Cr2PAs (space group Pmn21), (100) surface, 6.2 Å film by PW91 (remark: doubtful) → work function 4.50 eV
SnGeSe2 (space group Pmc21), sheet, 3 layers by DFT (LDA) (remark: doubtful) → electron affinity 4.58 eV
Cs2PtF6 (space group Fm-3m) by B3LYP → theoretical widest gap near the Fermi level 5.218 eV, theoretical gap between filled and empty levels 5.218 eV
monoclinic Pb3SnO4 (space group Pm, monoclinic) by HSE06@PBE → theoretical band gap 2.37 eV
orthorhombic Pt2GeSi (space group Pmn2_1, orthorhombic), (100) slab, 7.2 Å thick film by DFT-PBE (remark: doubtful: it includes the strain energy of another functional's geometry) → surface energy 1.24 J/m²
cubic LiZn (space group Pm-3m, cubic), (110) slab, 8.6 Å thick film by DFT-PBE (remark: doubtful: it includes the strain energy of another functional's geometry) → surface energy 0.58 J/m²
orthorhombic HfZrWN3 (space group Imm2, orthorhombic), (010) slab, 8.9 Å thick film by DFT-PBE → density of states within about 0.2 eV of the Fermi level 0.384 states/eV per atom
SrHfSe6, neutral Hf_Sr in a sheet, 32-atom host supercell, chemical potentials taken from the elemental phases by PET-MAD-S 1.6 (machine-learned potential) → defect formation energy 0.04 eV
wurtzite AlN (space group P63mc), (10-10) surface, 13.5 Å film by DFT-PBE → electron affinity 2.89 eV [expt.: AlN (wurtzite, P63mc): electron affinity = 1.9 eV (298 K)]
trigonal TiW3Al2C2 (space group P3m1, trigonal), (11-20) slab, 4.5 Å thick film by DFT-PBEsol → surface energy 2.84 J/m²
InBAl2Sb3P (space group Amm2) by DFT-PBEsol → energy of formation 0.06 eV per atom
Zr2IrPdNi4Si8 (space group Pm) by PET-OMat-S (machine-learned potential) → shear modulus (Hill average) 54.81 GPa, Young's modulus (Hill average) 146.0 GPa, highest zone-centre vibration of the computed cell 438.3 cm⁻¹, energy of mixing from ZrPdNi2Si4 and ZrIrNi2Si4 in the Pm structure -3.408 meV/atom, Poisson's ratio (Hill average) 0.332, longitudinal speed of sound in a polycrystal 5.657 km/s
rhombohedral Bi (space group R-3m), (11-20) surface, 11.3 Å film by PBE+D3(BJ) → work function 4.31 eV [expt.: Bi (rhombohedral, R-3m): work function = 4.34 eV]
monoclinic Al2AsN (space group Cm, monoclinic), (010) slab, 5.4 Å thick film by DFT (LDA) → ionization potential 4.88 eV
rhombohedral SnBiSbSe4 (space group R3m, rhombohedral), freestanding sheet, 2 monolayers by rVV10 → cleavage energy 0.42 J/m²
LiNbO3-type magnesium metasilicate, (11-20) slab, 9.8 Å thick film by DFT-PBEsol → ionization potential 6.75 eV
rhombohedral InGaAl2O6 (space group R3, rhombohedral), Pb_Ga, substituted fraction x = 1/4 by DFT (LDA) → net spin moment of the cell 0.926 μB, largest spin moment on one atom 0.197 μB
tetragonal Hf2N2O (space group I4/mmm, tetragonal), (101) slab, 7.4 Å thick film by DFT-PBEsol → surface energy 1.15 J/m²
trigonal Ge3Si2C3 (space group P3m1, trigonal), (11-20) slab, 4.9 Å thick film by PW91 (remark: doubtful: it includes the strain energy of another functional's geometry) → surface energy 1.00 J/m²
InGaS2 (space group R3m), Zn substituting for Ga, 1 in 7 by PBE+D3 → theoretical widest gap near the Fermi level 0.657 eV, theoretical gap between filled and empty levels 0.000 eV
tetragonal Pb3S2Se (space group I4/mmm, tetragonal), (110) slab, 6.0 Å thick film by LAK → ionization potential 4.42 eV
CdTiBr3Cl3, freestanding sheet by PET-OMat-S (machine-learned potential) (remark: doubtful: the cell and its end members may not have kept one structure) → energy of mixing from CdTiCl6 and CdTiBr6 as such sheets -5.261 meV/atom
rhombohedral Li6AgZn (space group R-3m, rhombohedral), (10-10) slab, 6.5 Å thick film by DFT-PBE (remark: doubtful: it includes the strain energy of another functional's geometry) → surface energy 0.80 J/m²
hexagonal SiPb (space group P6_3mc, hexagonal), (10-10) slab, 3.8 Å thick film by DFT-PBE → surface energy 0.44 J/m²
tetragonal yttrium oxychloride (space group P4/nmm, tetragonal), neutral H_i, 24-atom host supercell, chemical potentials taken from the elemental phases by MACE-MPA-0 (machine-learned potential) → defect formation energy 1.17 eV
orthorhombic Ga3P2As (space group Imm2, orthorhombic), (100) slab, 3.9 Å thick film by DFT-PBEsol → ionization potential 5.46 eV
HfZr3O8 (space group Pmm2), Y substituting for Zr (site 2 of 2), 1 in 6 by DFT-PBEsol (remark: doubtful) → net spin moment of the cell 0.315 μB, largest spin moment on one atom 0.027 μB
D03 triiron aluminide, (110) slab, 4.1 Å thick film by DFT (LDA) (remark: doubtful: it includes the strain energy of another functional's geometry) → surface energy 2.60 J/m²
rutile titanium dioxide, (110) slab, 6.4 Å thick film by DFT (LDA) → mean distance to the nearest neighbour 1.831 Å, distance between the film's outermost nuclei 5.912 Å, shortest distance between two atoms 1.755 Å
monoclinic InAlSe2 (space group Cm, monoclinic) by MS2 → theoretical widest gap near the Fermi level 1.557 eV, theoretical gap between filled and empty levels 1.557 eV
MnP-type palladium monosilicide (space group Pnma, orthorhombic) by DFT-PBE → volume 15.1 Å³ per atom [expt.: volume = 14.51 Å³/atom (diffraction)]
AuCd (space group R-3m), (11-20) surface, 9.0 Å film by optB88-vdW → density of states within about 0.2 eV of the Fermi level 0.347 states/eV per atom